Calculated properties

HSE06@PBE gives Ga6Al2NP7 (Pm) (+1.6% biaxial strain in the (100) plane, other dimensions held) a calculated min. direct gap of 1.387 eV.
r2SCAN gives Mo3IrO8 (R-3) (ε_biax = -2.4% in the (0001) plane, all other strains zero) a mean density of states in a window of roughly ±0.4 eV centred on EF of 0.217 states/eV per atom, an electron spin polarization in an energy window around EF of 76.74 % and a largest local magnetic moment (spin contribution) of 1.024 μ_B.
r²SCAN+rVV10 predicts that α-mercurous molybdate (C2/c) (+2.4% axial strain in the [001] direction) has a volume per atom of 16 Å3/atom.
PBE predicts that Ni2PAs (C2/m) (under an applied pressure of 2 GPa) has a Fermi-level density of states of 0.430 states/eV per atom.
PBEsol+D3 gives Ga4N3P (P-6m2) a calculated electronic band gap of 0.3 eV.
CHGNet 0.3.0 (machine-learned potential) gives In3Al5Sb8 (Cm) ((010) biaxial strain, ε = +1%) a volume per atom of 32 Å3/atom.
PET-OMat-S (machine-learned potential) predicts that Sr2ZrSnO6 (P4/m) has a volume per atom of 14 Å3/atom.
PBE gives NbZrCN (R3m) (lattice fixed to that of HfZrCN) a calculated electronic band gap of 0.0 eV.
GFN1-xTB (tight binding) gives rocksalt titanium nitride (ε_biax = +2% in the (001) plane, all other strains zero) a strain-induced change in total energy of 13.04 meV per atom and a mean biaxial stress (tension positive) of 9.663 GPa.
PBEsol gives PbTi2SnO6 (P4/mmm) (remark: doubtful) a conduction-band effective mass of 0.65 m₀.
PBE predicts that BaPd2SbBi (Pmm2) has a longest center-to-vertex distance in the Pd coordination polyhedron of 2.825 Å.
PET-OMat-S (machine-learned potential) predicts that Pd2NiSi6 (P-3m1) (remark: doubtful: it relaxed to a cell whose proportions differ from the given one's by over 8%) has a lowest zone-centre optic mode frequency (negative when imaginary) of 41.63 cm-1.
PBEsol gives LiNbO3-type magnesium titanate (R3c) a conduction-band effective mass of 1.81 m₀.
TPSS predicts that Pb2SSe (P4/mmm) (remark: without LO-TO splitting) has a highest-frequency Γ mode without LO–TO splitting of 95 cm-1.
HSE06 predicts that an ultrathin sheet of Ti2S2SeTe (remark: doubtful: this k-mesh is coarse for a metal) has a work function of 4.7 eV.
PBEsol predicts that Cd2Zn6S6TeSe (Pm) (+3% biaxial strain in the (100) plane) has a directionally averaged hole effective mass (harmonic mean) of 0.300 m₀, a strain-induced change in total energy of 13.47 meV per atom and a mean biaxial stress (tension positive) of 3.338 GPa.
r2SCAN gives B4Sb3P (P-43m) a density ρ of 5.589 g/cm3, a mean distance to the closest neighbouring atom of 2.117 Å, a unit-cell edge length a of 5.073 Å and a ⟨d⟩ from the B site to its 4 NNs of 2.201 Å.
LAK predicts that tetragonal barium titanate (P4mm) ((100) biaxial strain, ε = +3%) has a calculated electronic band gap of 2.2 eV. When BaTiO3 (P4mm) is measured, the band gap is 3.1 eV (undoped, approximate).
r2SCAN gives LiZnAuSn (F-43m) (at 3 GPa) a unit-cell edge length a of 6.459 Å, a density ρ of 9.565 g/cm3, a mean distance to the closest neighbouring atom of 2.797 Å, a shortest Sn nearest-neighbour distance of 2.797 Å, a longest center-to-vertex distance in the Sn coordination polyhedron of 2.797 Å and a relative volume change of -3.469 %.
r²SCAN+D3(BJ) gives PbGe5C6 (P3m1) (lattice fixed to that of PbSi5C6) a directionally averaged hole effective mass (harmonic mean) of 0.541 m₀.
revPBE gives NaYGe2O6 (P4/mmm) (at 16 GPa) a conduction-band effective mass of 0.26 m₀.
PBEsol predicts that Li2SbNbO6 (R3) has a density ρ of 4.798 g/cm3, a mean distance to the closest neighbouring atom of 1.978 Å, a unit-cell edge length a of 5.229 Å, a lattice parameter c of 14.23 Å and a ⟨d⟩ from the Sb site to its 6 NNs of 2.007 Å.
r2SCAN gives PdCuSnBi (P3m1) (lattice fixed to that of AuCuSnBi) (remark: doubtful) a mean magnitude of the group velocity on the Fermi surface of 9.193 10⁵ m/s.
PBE+U predicts that zincblende cadmium selenide has a volume per atom of 30 Å3/atom. Experimentally, CdSe (P63mc) has a volume of 28.05 Å³/atom (diffraction).